According to HSE03, WNi2CoO6 in R3, rhombohedral (at 8 GPa) has a largest spin moment on one atom of 2.639 μB. At the PBE+U level, rhombohedral FeF3 (+3% biaxial strain in the (0001) plane, other dimensions held) shows a largest spin moment on one atom of 4.463 μB. As measured, unstrained FeF3 (rhombohedral, R-3c) has an ordered moment of 4.45 μB (for Fe, neutron diffraction). At the DFT-r2SCAN level, RhFeRbF6 in Imma, orthorhombic shows a largest spin moment on one atom of 3.790 μB. According to DFT-r2SCAN, Cr2Bi2Co2O9 in P21/c, monoclinic has a largest spin moment on one atom of 2.650 μB. At the PBEsol+U level, Mn2EuSb2 in P3m1, trigonal (at 6 GPa) shows a largest spin moment on one atom of 6.722 μB. At the DFT (LDA) level, MnBiO3 in R3m, rhombohedral shows a largest spin moment on one atom of 3.862 μB. Experimentally, MnBiO3 (monoclinic perovskite, C2) has an ordered moment of 3.2 μB (for Mn, 20 K, neutron powder diffraction). At the DFT-r2SCAN level, MnCaF4 in I4/mcm, tetragonal shows a largest spin moment on one atom of 4.218 μB. At the DFT (LDA) level, VWSe2Te2 in P-6m2, hexagonal shows a largest spin moment on one atom of 0.635 μB. At the DFT-r2SCAN level, MnScRbF6 in Imma, orthorhombic shows a largest spin moment on one atom of 4.620 μB. According to DFT-HSE06, VWHf2O8 in Cmmm, orthorhombic (+2% biaxial strain in the (100) plane) has a largest spin moment on one atom of 2.526 μB. According to mBJ, layered MnLi2O3 (+3% biaxial strain in the (001) plane) has a largest spin moment on one atom of 2.564 μB. Measurements on unstrained MnLi2O3 (C2/m) find an ordered moment of 2.345 μB (for Mn, 6 K, neutron powder diffraction). According to DFT-r2SCAN, Ta2CuMn2O8 in P-1, triclinic has a largest spin moment on one atom of 4.480 μB.